{"formula": "Be3ZnTe4", "sg": "I-42m", "xc": "r²SCAN+rVV10", "mean atomic volume [Å³ per atom]": 23.7}
{"formula": "Ag3AsSe4", "sg": "P21", "case": "no spin", "xc": "r²SCAN+rVV10", "mean atomic volume [Å³ per atom]": 24.0}
{"formula": "Sc4SnS2", "sg": "R-3m", "xc": "r²SCAN", "mean atomic volume [Å³ per atom]": 20.7}
{"formula": "Ga2PbO4", "sg": "Ama2", "xc": "r²SCAN", "mean atomic volume [Å³ per atom]": 15.2, "expt.": "volume = 15.07 Å³/atom (diffraction)"}
{"formula": "Ga2Mn3O8", "sg": "C2/m", "xc": "r²SCAN+U", "mean atomic volume [Å³ per atom]": 11.4}
{"formula": "CuPd5Mn2", "sg": "I4/mmm", "xc": "r²SCAN", "mean atomic volume [Å³ per atom]": 14.4}
{"formula": "BiSb3Te6", "sg": "R3m", "xc": "rev-vdW-DF2", "mean atomic volume [Å³ per atom]": 33.3}
{"formula": "La2CCl", "sg": "R-3m", "xc": "r²SCAN", "mean atomic volume [Å³ per atom]": 23.7, "expt.": "volume = 23.54 Å³/atom (diffraction)"}
{"formula": "chalcopyrite CuGaSe2", "sg": "I-42d", "xc": "r²SCAN+rVV10", "mean atomic volume [Å³ per atom]": 21.6, "expt.": "volume = 21.76 Å³/atom (293 K, diffraction)"}
{"formula": "Co2AlB2", "sg": "Cmmm", "xc": "r²SCAN", "mean atomic volume [Å³ per atom]": 8.8}
{"formula": "In2ZnCu2Se5", "sg": "C2221", "xc": "HSE", "mean atomic volume [Å³ per atom]": 24.5}
{"formula": "sodium hexahydroxogermanate", "sg": "P-3", "xc": "r²SCAN+rVV10", "mean atomic volume [Å³ per atom]": 8.6}